Simulation summary

Si4C3Ge (#38), +0.8% axial strain in the [010] direction by AM05 => calculated band gap 0.00 eV
Hf3GeO8 (#65), 9 GPa by r2SCAN => calculated band gap 2.03 eV
SrIBr (strontium bromide iodide) (#129) by LAK => calculated band gap 3.53 eV [experiment: SrIBr (Pnma): optical gap 5.7 eV (78 K)]
InSbTe2Se, isolated sheet by HSE06 => calculated band gap 0.74 eV
KLaHfTiO6 (#216), 9 GPa by r²SCAN+rVV10 => calculated band gap 2.95 eV
ScAl2BN4 (#6) by HSE06 => calculated band gap 3.52 eV
VBr3 (vanadium(III) bromide), isolated sheet, in-plane strain: +1.5%, biaxial by HSE06 => calculated band gap 2.28 eV
Mn6IrPt (#187), biaxially strained by +1.5% in the (0001) plane by PBE => calculated band gap 0.00 eV
t-zirconia, biaxially strained by +1.2% in the (001) plane by HSE06@PBE => calculated band gap 5.84 eV [experiment: unstrained ZrO2 (tetragonal, P42/nmc): band gap 5.8 eV]
Sn3SSe2 (#164) by HSE06 (remark: doubtful: the step to a band edge, which was taken from another method's bands, may not hold here) => calculated band gap 0.00 eV
V2H (C2/m), +3% biaxial strain in the (001) plane, other dimensions held by PBE => calculated band gap 0.00 eV [experiment: unstrained VH0.5 (alloy): band gap 0 eV (a metal, no gap)]
HfZrSnGeO8 (I-4) by PBEsol => calculated band gap 3.44 eV
Al2SbP (#160) by HSE06 => calculated band gap 1.11 eV
PbSiP2 (#160), biaxially strained by +0.8% in the (0001) plane by HSE06 => calculated band gap 0.84 eV
Ge3SSeTe (#156) by LDA => calculated band gap 0.26 eV
cubic perovskite strontium zirconate by HSEsol => calculated band gap 4.81 eV